At the optB88-vdW level, a (112̄0)-oriented surface of AgIn intermetallic (P3m1, No. 156) (6.5 Å thick film) shows a work function Φ of 4.29 eV.

According to DFT (PBEsol), the (100) surface of CeIr2Si2 (I4/mmm) (4.1 Å film) has a work function Φ of 4.45 eV.

Measurements on Al (fcc, Fm-3m) find a work function of 4.08 eV. At the DFT (PBEsol) level, the hcp Al (101̄0) surface (P6₃/mmc, No. 194) (7.4 Å thick film) shows a work function Φ of 4.29 eV.

According to DFT (PBEsol), a (010) surface slab of CoMnP₂ (cobalt manganese phosphide) (~10 Å thick, indexed on the ordered crystal's axes, outermost P replaced by Sb) has a work function Φ of 4.49 eV.

At the PW91 level, a (0 0 1)-oriented surface of TiNiSi₂ (titanium nickel silicide) (Pmmn, No. 59) (4.8 Å thick film) shows a work function Φ of 3.93 eV.

At the DFT (PBEsol) level, P_Se in a sheet of NbSSe (x_P = 14.3%) (remark: doubtful) shows a work function Φ of 5.88 eV.

According to DFT (PBE), a (001) film of Au (about 12 Å thick) has a work function Φ of 4.90 eV.

As measured, PdCoO2 (R-3m) has a work function of 7.8 eV (single crystal, (0001) face, scanning tunnelling microscopy). According to DFT (PBEsol), the delafossite PdCoO₂ (112̄0) surface (R3̄m, No. 166) (5.7 Å thick film) has a work function Φ of 4.77 eV.

At the DFT-LDA level, the (110) surface of IrCoCdSi (P4mm) (4.0 Å film) shows a work function Φ of 4.82 eV.

At the AM05 level, the CrSi2-type TaGe₂ (0001) surface (11.2 Å thick film) shows a work function Φ of 4.21 eV.

Experiment gives TiN (Fm-3m) a work function of 3.9 eV (device electrode). According to DFT (PBE), a (101̄0)-oriented surface of TiN (titanium nitride) (P6₃/mmc, No. 194) (7.6 Å thick film) has a work function Φ of 3.10 eV.

According to DFT (PBEsol), the (010) surface of Ti2SiGe (P21/m) (3.6 Å film) has a work function Φ of 4.20 eV.

According to DFT-LDA, the (110) surface of CsCl-type RuSi (Pm-3m) (16.6 Å film) has a work function Φ of 5.24 eV.

According to r2SCAN meta-GGA, a (101) surface slab of Al₂Cu intermetallic (thickness: approx. 10 Å) has a work function Φ of 4.62 eV.

At the DFT (PBEsol) level, a (0 0 1)-oriented surface of WMo₂ intermetallic (Fmmm, No. 69) (13.3 Å thick film) shows a work function Φ of 4.66 eV.

In the lab, VO2 (P21/c) shows a work function of 4.81 eV. At the DFT (PBE) level, the tetragonal rutile VO₂ (0 0 1) surface (4.3 Å thick film) shows a work function Φ of 4.96 eV.

According to DFT-LDA, a two-dimensional (2D) nanosheet of TiSSe has a work function Φ of 5.68 eV.

At the DFT (PBEsol) level, a (111) surface slab of CoSi₂ (cobalt silicide) (thickness: approx. 12 Å) shows a work function Φ of 5.05 eV.

Experiment gives PtTe2 (1T, P-3m1) a work function of 4.65 eV (single crystal, (001) face, ultraviolet photoelectron spectroscopy). At the DFT (PBEsol) level, a (112̄0)-oriented surface of moncheite (PtTe₂) (6.1 Å thick film) shows a work function Φ of 4.96 eV.

At the DFT (PBEsol) level, the ordered Sc₀.₅In₀.₅N (112̄0) surface (R3̄m, No. 166) (4.9 Å thick film) shows a work function Φ of 3.98 eV.

According to DFT (PBE), a (0 1 0)-oriented surface of CoNiSi (cobalt nickel silicide) (Pnma, No. 62) (7.3 Å thick film) has a work function Φ of 4.85 eV.

According to DFT (PBE), the ordered Ta₀.₅Nb₀.₅N (1 0 0) surface (Imm2, No. 44) (5.8 Å thick film) has a work function Φ of 4.73 eV.

At the DFT (PBE) level, a (1 0 0)-oriented surface of Sr₄Bi₂O (strontium bismuth oxide) (I4/mmm, No. 139) (12.6 Å thick film) shows a work function Φ of 2.93 eV.

At the DFT (PBEsol) level, a (112̄0)-oriented surface of Co₃Ge₂ (cobalt germanide) (P6̄m2, No. 187) (5.8 Å thick film) shows a work function Φ of 4.91 eV.

According to HSE03, a (112̄0)-oriented surface of MgMnMo₂N₄ (magnesium manganese molybdenum nitride) (P3̄m1, No. 164) (5.7 Å thick film) (remark: doubtful: this k-mesh is coarse for a metal) has a work function Φ of 4.09 eV.

At the DFT-LDA level, the Al₂CS (112̄0) surface (R3m, No. 160) (5.2 Å thick film) shows a work function Φ of 4.65 eV.

According to DFT (PBE), the (110) surface of HfPtBi (I4mm) (12.1 Å film) has a work function Φ of 3.92 eV.

According to revPBE, a two-dimensional (2D) nanosheet of LaI₂ (lanthanum iodide) (I4/mmm, No. 139) (layer number N = 1) has a work function Φ of 3.91 eV.

At the r2SCAN meta-GGA level, the (100) surface of LiFeAs (P4/nmm) (7.6 Å film) (remark: doubtful) shows a work function Φ of 4.19 eV.

According to DFT-LDA, a (0001) surface slab of Mg₃Au intermetallic (thickness: approx. 8 Å) has a work function Φ of 3.51 eV.

At the r2SCAN meta-GGA level, the pyrite-type RhTe₂ (0 0 1) surface (12.9 Å thick film) shows a work function Φ of 4.58 eV.

According to DFT-LDA, a (112̄0)-oriented surface of AlCu intermetallic (R3̄m, No. 166) (8.3 Å thick film) has a work function Φ of 4.58 eV.